{"compound": "Sc2Rh4SnGe", "space_group": "P4/nmm", "method": "PBEsol", "C44 [GPa]": 87.26, "Voigt-Reuss-Hill Poisson ratio ν_VRH": 0.314, "longitudinal wave velocity of the polycrystalline aggregate [km s⁻¹]": 5.519, "transverse wave speed cT in a polycrystalline solid [km s⁻¹]": 2.875, "Debye temperature from elastic constants [K]": 385.4}
{"compound": "CdZn2Se2Te", "space_group": "P3m1", "method": "SevenNet-l3i5 (machine-learned potential)", "C44 [GPa]": 15.76, "Voigt-Reuss-Hill Poisson ratio ν_VRH": 0.333, "longitudinal wave velocity of the polycrystalline aggregate [km s⁻¹]": 3.663, "transverse wave speed cT in a polycrystalline solid [km s⁻¹]": 1.832, "Debye temperature from elastic constants [K]": 202.4}
{"compound": "HgIn4P4Te", "space_group": "R3m", "method": "MACE-MPA-0 (machine-learned potential)", "C44 [GPa]": 14.63, "Voigt-Reuss-Hill Poisson ratio ν_VRH": 0.346, "longitudinal wave velocity of the polycrystalline aggregate [km s⁻¹]": 4.019, "transverse wave speed cT in a polycrystalline solid [km s⁻¹]": 1.950, "Debye temperature from elastic constants [K]": 214.0}
{"compound": "Li3TaSSe3", "space_group": "R3m", "method": "SevenNet-0 (machine-learned potential)", "C44 [GPa]": 10.54, "Voigt-Reuss-Hill Poisson ratio ν_VRH": 0.253, "longitudinal wave velocity of the polycrystalline aggregate [km s⁻¹]": 2.644, "transverse wave speed cT in a polycrystalline solid [km s⁻¹]": 1.521, "Debye temperature from elastic constants [K]": 162.5}
{"compound": "zinc antimonate (ZnSb2O6)", "space_group": "P-31m", "method": "PBEsol", "C44 [GPa]": 40.06, "Voigt-Reuss-Hill Poisson ratio ν_VRH": 0.326, "longitudinal wave velocity of the polycrystalline aggregate [km s⁻¹]": 5.723, "transverse wave speed cT in a polycrystalline solid [km s⁻¹]": 2.910, "Debye temperature from elastic constants [K]": 427.8, "measured": "ZnSb2O6 (tetragonal trirutile, P42/mnm): Debye temperature = 539 K (ceramic, calorimetric, heat capacity)"}
{"compound": "Mn2GeCl6", "space_group": "P-31m", "method": "rev-vdW-DF2", "C44 [GPa]": 6.28, "maximum local spin moment [μB]": 4.421, "E_MAE (easy axis > 0) [meV per atom]": 0.005, "MCA energy density (+ easy axis, − easy plane) [MJ/m³]": 0.035, "μ_orb of the most magnetic element [μB]": 0.004, "Voigt-Reuss-Hill Poisson ratio ν_VRH": 0.286}
{"compound": "V2CrMo", "space_group": "P4/mmm", "system": "on the lattice of V2CrMn", "method": "PET-OMat-S (machine-learned potential)", "C44 [GPa]": 52.37, "Voigt-Reuss-Hill Poisson ratio ν_VRH": 0.394, "longitudinal wave velocity of the polycrystalline aggregate [km s⁻¹]": 7.234, "transverse wave speed cT in a polycrystalline solid [km s⁻¹]": 3.021, "Debye temperature from elastic constants [K]": 443.1}
{"compound": "LaYCu2O4", "space_group": "P-3m1", "method": "SevenNet-l3i5 (machine-learned potential)", "C44 [GPa]": 11.44, "Voigt-Reuss-Hill Poisson ratio ν_VRH": 0.385, "longitudinal wave velocity of the polycrystalline aggregate [km s⁻¹]": 5.294, "transverse wave speed cT in a polycrystalline solid [km s⁻¹]": 2.291, "Debye temperature from elastic constants [K]": 299.2}
{"compound": "HoKSe2", "space_group": "R-3m", "method": "PET-OMat-S (machine-learned potential)", "C44 [GPa]": 21.93, "Voigt-Reuss-Hill Poisson ratio ν_VRH": 0.237, "longitudinal wave velocity of the polycrystalline aggregate [km s⁻¹]": 3.625, "transverse wave speed cT in a polycrystalline solid [km s⁻¹]": 2.128, "Debye temperature from elastic constants [K]": 227.9}
{"compound": "Nb2CrMo", "space_group": "P4/mmm", "method": "MACE-MPA-0 (machine-learned potential)", "C44 [GPa]": 41.00, "Voigt-Reuss-Hill Poisson ratio ν_VRH": 0.363, "longitudinal wave velocity of the polycrystalline aggregate [km s⁻¹]": 6.282, "transverse wave speed cT in a polycrystalline solid [km s⁻¹]": 2.915, "Debye temperature from elastic constants [K]": 387.4}
{"compound": "Co5Pt4", "space_group": "I4/mmm", "method": "EAM (force field)", "C44 [GPa]": 90.86, "Voigt-Reuss-Hill Poisson ratio ν_VRH": 0.370, "longitudinal wave velocity of the polycrystalline aggregate [km s⁻¹]": 4.413, "transverse wave speed cT in a polycrystalline solid [km s⁻¹]": 2.005, "Debye temperature from elastic constants [K]": 288.6}
{"compound": "In6GaP6Sb", "space_group": "R3m", "method": "PET-OMAD-S (machine-learned potential)", "C44 [GPa]": 25.95, "Voigt-Reuss-Hill Poisson ratio ν_VRH": 0.296, "theoretical Vickers hardness (Hv, empirical model) [GPa]": 4.267, "longitudinal wave velocity of the polycrystalline aggregate [km s⁻¹]": 4.458, "transverse wave speed cT in a polycrystalline solid [km s⁻¹]": 2.401, "Debye temperature from elastic constants [K]": 270.1}
{"compound": "Nb3Mo2Cu", "space_group": "P4/mmm", "method": "PET-OMat-S (machine-learned potential)", "C44 [GPa]": 43.78, "Voigt-Reuss-Hill Poisson ratio ν_VRH": 0.361, "longitudinal wave velocity of the polycrystalline aggregate [km s⁻¹]": 5.441, "transverse wave speed cT in a polycrystalline solid [km s⁻¹]": 2.536, "Debye temperature from elastic constants [K]": 334.2}
{"compound": "antimony selenobromide (SbSeBr)", "space_group": "P63mc", "system": "on the lattice of SbSeCl", "method": "MACE-MPA-0+D3(BJ) (machine-learned potential)", "C44 [GPa]": 11.30, "Voigt-Reuss-Hill Poisson ratio ν_VRH": 0.310}
{"compound": "MgTaRh2", "space_group": "P4/mmm", "method": "SevenNet-0 (machine-learned potential)", "remark": "doubtful: it relaxed to a cell whose proportions differ from the given one's by over 8%", "C44 [GPa]": 22.49, "Voigt-Reuss-Hill Poisson ratio ν_VRH": 0.399, "longitudinal wave velocity of the polycrystalline aggregate [km s⁻¹]": 3.725, "transverse wave speed cT in a polycrystalline solid [km s⁻¹]": 1.527, "Debye temperature from elastic constants [K]": 203.2}
{"compound": "La4NiAg2Ga", "space_group": "R-3m", "method": "SevenNet-l3i5 (machine-learned potential)", "C44 [GPa]": 11.46, "Voigt-Reuss-Hill Poisson ratio ν_VRH": 0.429, "longitudinal wave velocity of the polycrystalline aggregate [km s⁻¹]": 2.906, "transverse wave speed cT in a polycrystalline solid [km s⁻¹]": 1.024, "Debye temperature from elastic constants [K]": 116.5}